RbPrSe2 (R-3m): theory against experiment

### Lattice constant a
| source | value | notes |
|---|---|---|
| PBEsol | 4.305 Å | calculated |
| lab | 4.352 Å | 153 K, X-ray diffraction |

### Lattice constant c
| source | value | notes |
|---|---|---|
| PBEsol | 23.57 Å | calculated |
| lab | 23.655 Å | 153 K, X-ray diffraction |

### Volume
| source | value | notes |
|---|---|---|
| PBEsol | 31.51 Å³/atom | calculated |
| MACE-MPA-0 (machine-learned potential) | 33.96 Å³/atom | calculated |
| r2SCAN+rVV10 | 32.74 Å³/atom | calculated |
| CHGNet 0.3.0 (machine-learned potential) | 34.08 Å³/atom | calculated |
| PBE | 33.85 Å³/atom | calculated |
| lab | 32.34 Å³/atom | 153 K, diffraction |